{"formula": "Hg3SnZnTe5", "sg": "R3m", "xc": "DFT-HSE06", "computed E_g [eV]": 0.0}
{"formula": "MnPt₄Zn", "sg": "P4/mmm, #123", "xc": "rev-vdW-DF2", "remark": "not the ground state", "computed E_g [eV]": 0.0}
{"formula": "VMo₂TaSe₈", "sg": "P3m1, #156", "case": "+1.5% strain along the [112̄0] axis, no transverse cell relaxation", "xc": "DFT (LDA)", "computed E_g [eV]": 0.0}
{"formula": "PbSn₂Se₃", "sg": "Immm, #71", "case": "biaxially strained by +1.5% in the (001) plane", "xc": "DFT-PBEsol", "computed E_g [eV]": 0.0}
{"formula": "La₂Cu₂AlInGa₄", "sg": "Pmm2, #25", "case": "biaxially strained by +1.5% in the (100) plane", "xc": "DFT-HSE06", "computed E_g [eV]": 0.0}
{"formula": "Te₂SeSO₈", "sg": "Cm, #8", "xc": "TASK", "computed E_g [eV]": 4.0}
{"formula": "InCoSb", "sg": "F4̄3m, #216", "xc": "DFT-r2SCAN", "computed E_g [eV]": 0.0}
{"formula": "chalcopyrite CuGaS₂", "sg": "I4̄2d, #122", "xc": "B1WC", "computed E_g [eV]": 2.0, "expt.": "band gap 2.43 eV (chalcopyrite)"}